Calculated properties

- scheelite-type VEuO$_{4}$: r2SCAN meta-GGA bulk modulus 138 GPa; vs measured: bulk modulus 135 GPa (powder, high-pressure XRD in methanol-ethanol-water)
- MoAl2 (space group Cmcm): r2SCAN meta-GGA bulk modulus 157 GPa